Crystal  Space group  Case  experimental value  Functional  Calculated Eg [eV]
Ba2HgS5  Pnma  on the r2SCAN+rVV10 structure  -  an optimally tuned hybrid with spin-orbit coupling  3.37
K₃Cu₃Th₂S₇  Cmcm  single point on the r2SCAN geometry  optical gap 2.49 eV (at an unstated temperature, by optical spectroscopy)  DD-r2SCANH with spin-orbit coupling  2.82
RbInS2  C2/c  on the r2SCAN+rVV10 structure  -  DD-RSH-CAM with spin-orbit coupling  4.25
Ba₃P₃O₁₀Cl  Pca2₁  single point on the r2SCAN geometry  -  PBE0  7.79
B2 thallium bromide  -  geometry: r2SCAN-rVV10  band gap 2.68 eV (cubic, 298 K)  r2SCAN with spin-orbit coupling  1.46
orthorhombic GeS  Pnma  -  band gap 1.7 eV (orthorhombic distorted rocksalt)  DFT-HSE06  1.70
wurtzite-stannite Cu₂CdSiS₄  -  single point on the r2SCAN geometry  band gap 2.45 eV (orthorhombic)  PBEsol-1/2  2.51
hexagonal phosphorus pentoxide  -  -  P4O10 (amorphous): optical gap 8.6 eV (UV absorption edge)  r2SCAN0  9.22
HfGeO4  I41/a  -  -  revPBE+D3  4.23
KInSe₂  C2/c  geometry: r2SCAN-rVV10  KInSe2 (C2/c): band gap 2.71 eV (film, UV/visible spectroscopy)  G0W0 from PBE  2.87
chloropyromorphite (lead chlorophosphate)  -  -  -  RPBE  3.55
spinel mercury chromium sulfide  -  -  optical gap 1.4 eV (optical absorption edge)  B3LYP  1.37
fluorite europium(II) fluoride  -  -  -  DFT-HSE06  2.59
CuSe3Br  Pmna  -  CuSe3Br (phase not stated): optical gap 2.0 eV (single crystal, 298 K, approximate value, spectral reflectance)  PBE0  2.87
orthorhombic lead hafnate  Pbam  -  band gap 3.4 eV (perovskite, optical measurement)  HSEsol  3.75
scheelite-type lead tungstate  I4₁/a  single point on the r2SCAN geometry  band gap 3.9 eV (scheelite)  r2SCANh  4.35